According to r2SCAN, Lu<sub>6</sub>TeO<sub>12</sub> [R-3, no. 148] has a calculated VBM–CBM gap of 3.2 eV.

At the r2SCAN+rVV10 level, AlCdHgAgS<sub>4</sub> [I-4, no. 82] shows a calculated VBM–CBM gap of 1.3 eV.

At the an optimally tuned hybrid level, Ti<sub>6</sub>Mg<sub>3</sub>Li<sub>2</sub>O<sub>16</sub> [P2<sub>1</sub>, no. 4] shows a calculated VBM–CBM gap of 5.7 eV.

At the r2SCAN+rVV10 level, ZrCu<sub>2</sub>Te<sub>3</sub> [C2/m, no. 12] shows a calculated VBM–CBM gap of 0.0 eV.

At the HSE06 level, ordered MgSn<sub>0.5</sub>Ge<sub>0.5</sub>As<sub>2</sub> [I-4, no. 82] shows a calculated VBM–CBM gap of 1.4 eV.

At the HSE06 level, CoGa<sub>2</sub>S<sub>4</sub> (cobalt thiogallate) [I-4, no. 82] shows a calculated VBM–CBM gap of 3.1 eV.

At the G0W0 with spin-orbit coupling level, lakargiite (calcium zirconate) shows a calculated VBM–CBM gap of 6.3 eV.

At the r2SCANh level, BiYO<sub>3</sub> [R3c, no. 161] shows a calculated VBM–CBM gap of 4.3 eV. Measurements on BiYO3 (defective fluorite-type cubic, Fm-3m) find a smallest direct gap of 3.6 eV (film, spectroscopic ellipsometry and optical transmission).

According to HSE06, Y3PdO [Pnma] has a calculated VBM–CBM gap of 0.0 eV.

According to an optimally tuned hybrid, CuGeNd3S7 [P63] (remark: 4f levels left out) has a calculated VBM–CBM gap of 2.9 eV.

At the HSE06 level, CrAgF<sub>4</sub> [P2<sub>1</sub>/c, no. 14] shows a calculated VBM–CBM gap of 4.1 eV.

At the HSE06 level, CuZn2AlS4 [I-42m] shows a calculated VBM–CBM gap of 3.0 eV.

According to r2SCAN+rVV10, ZnCu<sub>2</sub>GeTe<sub>2</sub>S<sub>2</sub> [P2<sub>1</sub>2<sub>1</sub>2, no. 18] has a calculated VBM–CBM gap of 0.2 eV.

At the G0W0 with spin-orbit coupling level, LuKO<sub>2</sub> [R-3m, no. 166] shows a calculated VBM–CBM gap of 5.9 eV.

At the r2SCAN+U+rVV10 level, VCa<sub>2</sub>Cl<sub>6</sub> [C2/m, no. 12] shows a calculated VBM–CBM gap of 3.2 eV.

At the HSE06 level, U<sub>2</sub>Y<sub>3</sub>O<sub>10</sub> [C2/m, no. 12] shows a calculated VBM–CBM gap of 1.6 eV.

At the HSE06 level, ScBi<sub>3</sub>S<sub>6</sub> [R-3, no. 148] shows a calculated VBM–CBM gap of 2.4 eV.

At the r2SCAN level, AgPd<sub>4</sub>Pr [F-43m, no. 216] (remark: 4f levels left out) shows a calculated VBM–CBM gap of 0.0 eV.

At the HSE06 level, ordered In<sub>0.875</sub>Ga<sub>0.125</sub>As [F-43m, no. 216] shows a calculated VBM–CBM gap of 0.4 eV.

At the HSE06 level, Sc2MoO6 [P42/mnm] shows a calculated VBM–CBM gap of 3.2 eV.

According to HSE06, pyrochlore V<sub>2</sub>Lu<sub>2</sub>O<sub>7</sub> [Fd-3m, no. 227] has a calculated VBM–CBM gap of 2.1 eV.

According to HSE06, BiAuK<sub>2</sub> [Cmcm, no. 63] has a calculated VBM–CBM gap of 1.4 eV.

At the HSE06 level, Li<sub>3</sub>FeF<sub>6</sub> (lithium hexafluoroferrate) [R-3, no. 148] shows a calculated VBM–CBM gap of 5.2 eV.

At the r2SCAN+rVV10 level, PdAgNaSe<sub>2</sub> [Cmc2<sub>1</sub>, no. 36] shows a calculated VBM–CBM gap of 0.0 eV.

According to HSE06, Cu2ZnGeTe4 [I-42m] has a calculated VBM–CBM gap of 0.4 eV.

At the DD-RSH-CAM with spin-orbit coupling level, KReO<sub>4</sub> (potassium perrhenate) [I4<sub>1</sub>/a, no. 88] shows a calculated VBM–CBM gap of 8.0 eV.

According to HSE06, HgAgLiI<sub>4</sub> [I-4, no. 82] has a calculated VBM–CBM gap of 2.6 eV.

According to r2SCANh, hexagonal perovskite MgBa<sub>3</sub>Sb<sub>2</sub>O<sub>9</sub> has a calculated VBM–CBM gap of 4.8 eV.

According to HSE06, Sn<sub>3</sub>Ca<sub>2</sub>O<sub>8</sub> [C2/m, no. 12] has a calculated VBM–CBM gap of 4.3 eV.

At the r2SCAN+U level, CrSbO<sub>4</sub> (chromium antimonate) [Cmmm, no. 65] shows a calculated VBM–CBM gap of 1.6 eV.

At the HSE06 level, Cs3MgH5 [I4/mcm] shows a calculated VBM–CBM gap of 3.5 eV.

According to TASK, Ag<sub>2</sub>SiO<sub>3</sub> (silver metasilicate) [P2<sub>1</sub>2<sub>1</sub>2<sub>1</sub>, no. 19] has a calculated VBM–CBM gap of 1.7 eV.